Simulation summary

crystal	symmetry	case	theory	remark	result	lab value
In2MoO8Se	Cmmm	-	HISS	-	computed E_g^dir 2.809 eV	-
InGaY4As6	Cm	-	MACE-MPA-0 (machine-learned potential)	-	G_H 13.87 GPa; Young's modulus (Voigt–Reuss–Hill average) 38.06 GPa; Poisson's ratio ν_H in the Hill approximation 0.372; longitudinal sound speed in the polycrystalline material 3.821 km s⁻¹; polycrystalline transverse sound velocity 1.724 km s⁻¹; elastic Debye temperature θ_D 187.6 K	-
Br3I2NaTl4	C2/m	-	r2SCAN	-	formation energy -1.1 eV per atom	-
Cs2H2FCl3	Fmm2	-1.2% uniaxial strain along [100]	PBEsol	-	volume per atom 27 Å^3/atom	-
Al4AsIn2Sb5	P3m1	-	PET-OMat-S (machine-learned potential)	-	G_H 23.70 GPa; Young's modulus (Voigt–Reuss–Hill average) 60.51 GPa; second-order elastic constant C11 79.26 GPa; second-order elastic constant C12 29.23 GPa; second-order elastic constant C13 24.61 GPa; second-order elastic constant C33 90.73 GPa	-
SiZn2	Fm-3m	-1% biaxial strain in the (001) plane	HSE12s	-	computed band gap 0.0 eV	-
Al4AsP2Sb	P3m1	-	M11-L	-	computed E_g^dir 1.243 eV	-
MgO3Ti	Pm-3m	-	r2SCAN	-	volume per atom 11 Å^3/atom	MgO3Ti (R-3): volume = 10.26 Å³/atom (diffraction)
RhRuTi2	Fm-3m	-	HSE06	doubtful: it includes the strain energy of another functional's geometry	formation energy -0.9 eV per atom	-
BaCoIn3	Pm-3m	on the lattice of BaRuIn3	AM05	-	electronic DOS in a window of about ±0.2 eV centered on the Fermi energy 0.665 states/eV per atom; max. atomic spin moment m_s 0.000 μ_B	-
AuCdNiSr	R3m	+1.5% biaxial strain in the (11-20) plane	r2SCAN	-	lowest q = 0 optical phonon frequency ν_opt (minus sign if imaginary) 69.24 cm^-1	-
Sn3S2Se4	P-3m1	+4.5% biaxial strain in the (0001) plane	rVV10	doubtful: it relaxed to a cell whose proportions differ from the given one's by over 8%	elastic strain energy 28.09 meV atom⁻¹; mean biaxial stress (tension positive) 3.547 GPa	-
CdHg5Te6	P3m1	-0.8% uniaxial strain along [0001]	PBEsol	-	elastic strain energy 0.324 meV atom⁻¹; uniaxial stress (+ tensile, − compressive) -0.375 GPa	-
As4Te3	R-3m	-	HSEsol	-	computed band gap 0.0 eV	-
CuInMg2Se4	Cm	-	MACE-MPA-0 (machine-learned potential)	-	G_H 16.64 GPa; Young's modulus (Voigt–Reuss–Hill average) 44.55 GPa; Poisson's ratio ν_H in the Hill approximation 0.339; longitudinal sound speed in the polycrystalline material 3.986 km s⁻¹; polycrystalline transverse sound velocity 1.968 km s⁻¹; elastic Debye temperature θ_D 221.4 K	-
Al3As2Ga2Sb3	Imm2	-	PET-OMat-S (machine-learned potential)	-	elastic Debye temperature θ_D 294.1 K	-
C2Hf4InLi	P-6m2	-	PBEsol	without LO-TO splitting	highest optical phonon frequency at Γ 611 cm^-1	-
Hf2Sn	I4/mcm	-	r2SCAN+rVV10+SOC	-	computed band gap 0.0 eV	-
CoTe4Zn3	P-42m	-	r2SCAN	-	harmonic average of the effective mass of holes over crystal directions 0.602 m_0; G_H 24.19 GPa; Young's modulus (Voigt–Reuss–Hill average) 62.48 GPa; second-order elastic constant C11 71.05 GPa; second-order elastic constant C12 39.82 GPa; second-order elastic constant C13 39.34 GPa	-
CrB-type ScSi	Cmcm	-3% uniaxial strain along [010]	GAM	-	electronic DOS in a window of about ±0.2 eV centered on the Fermi energy 0.466 states/eV per atom; average band velocity magnitude at E_F 4.922 10⁵ m/s; elastic strain energy 15.23 meV atom⁻¹; uniaxial stress (+ tensile, − compressive) -9.676 GPa	-
ZrPdNiSi2	I-4m2	-	PBEsol	-	electronic DOS in a window of about ±0.2 eV centered on the Fermi energy 0.611 states/eV per atom; G_H 73.34 GPa; Young's modulus (Voigt–Reuss–Hill average) 193.7 GPa; second-order elastic constant C11 241.6 GPa; second-order elastic constant C12 128.6 GPa; second-order elastic constant C13 150.0 GPa	-
Cs2LuS4Y	P-3m1	-	r2SCAN	-	electron effective mass 0.50 m_0	-
AlIn2Y	P4/mmm	-	vdW-DF2	-	second-order elastic constant C44 20.84 GPa; Poisson's ratio ν_H in the Hill approximation 0.298; longitudinal sound speed in the polycrystalline material 3.557 km s⁻¹; polycrystalline transverse sound velocity 1.908 km s⁻¹; elastic Debye temperature θ_D 215.5 K	-
Nb5Ru	Cmmm	-	HSE06	-	computed band gap 0.0 eV	-